First-principles data

rhombohedral SnGe [R-3m] by GFN1-xTB (tight binding) -> volume 29 Å³/atom
Sn3Ge3As8 [R-3m] by PBE -> volume 25 Å³/atom
MgHgBr4 [P-4m2] by SevenNet-l3i5+D3(BJ) (machine-learned potential) -> volume 33 Å³/atom
γ-TiCu [P4/nmm] by LDA -> volume 13 Å³/atom [observed: volume 14.22 Å³/atom (diffraction)]